Computed values

Crystal; Space group; System; Method; Remark; Result; lab value
SrPtSb; P-6m2; -; r²SCAN; -; "least plasma energy over polarisations 2.85 eV; ratio of the second-greatest to the greatest of the three principal plasma energies 1; share of sunlight that a flat surface absorbs 51 %; transmittance of daylight through a film 10 nm thick 59 %; plasmonic quality −ε1/ε2 at 633 nm 0.42; reflectance at 633 nm 50 %"; -
tetragonal HfZrO4; P-4m2; -; r²SCAN; -; electronic permittivity by r2SCAN 4.90; -
monoclinic MgV6O15; Cm; -; r²SCAN; the magnetic order is undecided; "largest atomic moment 0.47 μB; magnetisation 0.09 T; size of the spin polarisation at Fermi level 95 %; lead of parallel spins over the best other order 1 meV per magnetic atom"; -
hexagonal MoReN; P63mc; -; PBEsol; -; energy of formation -0.34 eV per atom; -
tetragonal CuGa3P2Se2; P-4m2; -; HSE06; -; calculated least direct gap 1.57 eV; -
monoclinic RbGaSi7P2; Pm; -; HSE06; -; calculated band gap 1.10 eV; -
orthorhombic MoTcB4; Pmmn; spin-orbit: if heavy; phonons alone in r2SCAN, at 300 K; -; "phonon-limited resistivity at 300 K in r2SCAN, with any correction for spin-orbit coupling 10.95 μΩ cm; mean free path of electrons at 300 K in r2SCAN, with any correction for spin-orbit coupling 12.7 nm"; -
tetragonal Be2SiS4; I-4; temperature: 300; r²SCAN; -; "lattice thermal conductivity in its best direction at 300 K by the Boltzmann equation in r2SCAN 36.26 W/(m K); mean lattice thermal conductivity with one isotope of each element at 300 K by the Boltzmann equation in r2SCAN 35.60 W/(m K); share of the heat-carrying phonons' scattering that is by four-phonon collisions at 300 K by the Boltzmann equation in r2SCAN 3.5 %; free path beyond which half of the heat is carried at 300 K by the Boltzmann equation in r2SCAN 110.0 nm; lattice thermal conductivity along a at 300 K by the Boltzmann equation in r2SCAN 36.26 W/(m K); lattice thermal conductivity along b at 300 K by the Boltzmann equation in r2SCAN 36.26 W/(m K)"; -
trigonal HgGa2Ge2Si4Se2; P-3m1; -; r2SCAN+rVV10; -; calculated band gap 0.61 eV; -
trigonal RbNaSn2Sb2; P3m1; -; HSE06; -; calculated band gap 0.49 eV; -
rhombohedral MgTiN2; R-3m; -; r²SCAN; -; "shear modulus 170.2 GPa; Young's modulus 405 GPa"; -
Mg2Ti6Zn; I4/mmm; -; r2SCAN+rVV10; the magnetic order is undecided; "largest atomic moment 0.12 μB; magnetisation 0.02 T; size of the spin polarisation at Fermi level 1 %; lead of parallel spins over the best other order 0.0 meV per magnetic atom"; -
Au2SbAsTe2; P21; -; strained cells' stresses (r2SCAN+rVV10); -; longitudinal modulus, as AMSET was given it 61 GPa; -
AlGeO3; P-3; -; G0W0 with spin-orbit coupling; -; calculated band gap 5.81 eV; -
cubic KMoO3; Pm-3m; compare: mixture; RPBE; -; "volume in RPBE 12.62 Å³ per atom; formation energy in RPBE -1.833 eV per atom; largest moment on an atom in RPBE 0.00 μB"; -
stannite-type Cu2CdSiTe4; -; -; r2SCAN+rVV10; -; "density 5.86 g/cm³; energy above competing phases 8 meV/atom; cohesive energy 3.26 eV/atom"; density 5.86 g/cm³ (stannite, 300 K, X-ray)
GaTaN2; P63/mmc; -; HSE06; -; volume 9.9 Å³ per atom; -
Cu2PdO3; C2/c; temperature: 300; Boltzmann equation in r2SCAN+U; -; "mean width of the phonons, as a share of their frequency, at 300 K by the Boltzmann equation in r2SCAN+U 0.58 %; share of the lattice thermal conductivity that is tunnelling between modes at 300 K by the Boltzmann equation in r2SCAN+U 0.61 %"; -
alpha-BeSO4; -; -; r2SCAN+rVV10; -; energy of formation -2.02 eV per atom; formation enthalpy -1201 kJ/mol (powder, 298.15 K, evaluated thermochemical table)
orthorhombic CoMn3N4; Cmmm; -; r²SCAN; -; "largest atomic moment 3.19 μB; magnetisation 0.00 T; size of the spin polarisation at Fermi level 0.00 %; lead of parallel spins over the best other order -57.8 meV per magnetic atom"; -
tetragonal Co4RhIr; P4/mmm; -; r2SCAN, Reuss's bound at 300 K; -; Reuss bulk modulus at 300 K by r2SCAN 217.3 GPa; -
Ga3Al; Pm-3m; -; r²SCAN; -; volume 17.1 Å³ per atom; -
cubic Ba4Zn4Sn19; I-43m; temperature: 600, bands: hse06, carriers: holes, doping: 19; perturbation theory (r2SCAN); -; electronic permittivity, as AMSET was given it 27.2; -
orthorhombic In2SnTa2O6; Cmcm; -; r2SCAN+rVV10; -; net moment 0.00 μB per atom; -